First-principles data

PdSb3 [No. 204]
functional: optB86b-vdW
density of electronic states g(E) within roughly 0.4 eV on either side of the Fermi level: 0.483 states/eV per atom

ordered In0.5Ga0.5P [No. 156], ordering with P3m1 symmetry, 38% of pairs unlike
functional: LDA
calculated band gap: 0.64 eV
experiment: In0.5Ga0.5P (phase not stated): band gap = 1.83 eV (p-type)

ordered ZnSe0.8Te0.2 [No. 119]
functional: mBJ
electron effective mass: 0.19 m_0

ordered HgSe0.5Te0.5 [No. 12]
functional: rev-vdW-DF2
density of electronic states g(E) within roughly 0.2 eV on either side of the Fermi level: 0.460 states/eV per atom

BaSrTi2O6 [P4/mmm], -0.8% uniaxial strain along [001]
functional: PBE
ΔE vs. the undeformed cell: 0.668 meV/atom
stress along the uniaxial loading direction (positive for tension): -2.034 GPa

wurtzite AlAs [P63mc]
functional: PBEsol
lattice parameter a: 4.008 angstrom
unit cell dimension c: 6.588 angstrom
density: 3.692 g/cm3
average distance from each atom to its closest neighbor: 2.457 angstrom
minimum distance from As to its nearest neighbors: 2.457 angstrom
maximum distance from As to its first-shell neighbors: 2.467 angstrom
experiment: AlAs (zincblende, F-43m): density = 3.76 g/cm³ (calculated from lattice parameter)

CsCl-type PbTe
functional: rSCAN
calculated band gap: 0.00 eV
experiment: PbTe (rock salt, Fm-3m): band gap = 0.19 eV (4 K, earlier experiment)

Pb3Hf2S7 [No. 139]
functional: PBEsol
ΔEf: -0.89 eV atom⁻¹

KAuS5 [Ibam]
functional: PBE
maximum distance from Au to its first-shell neighbors: 2.320 angstrom

δ-WN [No. 187], -1.6% biaxial strain parallel to (0001)
functional: SevenNet-l3i5 (machine-learned potential)
atomic volume: 10.2 A^3/atom
experiment: unstrained WN (P-6m2): volume = 10.23 Å³/atom (diffraction)

antiperovskite CdCNi3 [No. 221]
functional: PBE
density of electronic states g(E) within roughly 0.2 eV on either side of the Fermi level: 0.841 states/eV per atom
orientationally averaged unscreened plasma frequency: 3.320 eV
direction-averaged ρλ: 12.11 10⁻¹⁶ Ω m²

Tm3Fe4Ge4 [No. 71]
functional: PBE
lattice parameter a: 4.109 angstrom
b-axis lattice constant: 6.779 angstrom
unit cell dimension c: 13.31 angstrom

M-type LuTaO4 [No. 15], -1.5% biaxial strain parallel to (010)
functional: AM05
calculated minimum vertical band gap: 4.005 eV

Sn4GeC3 [No. 215]
functional: MACE-MPA-0 (machine-learned potential)
ΔEf: 0.69 eV atom⁻¹

BaHfIr6Si4 [No. 191]
functional: LDA
calculated band gap: 0.00 eV

α-Ga2O3 [R-3c], +2% uniaxial strain along [0001], other dimensions held
functional: GLLB-SC
electron effective mass: 0.27 m_0
experiment: Ga2O3 (alpha (corundum, rhombohedral), R-3c): electron mass = 0.316 m_e (film, along c, infrared ellipsometry)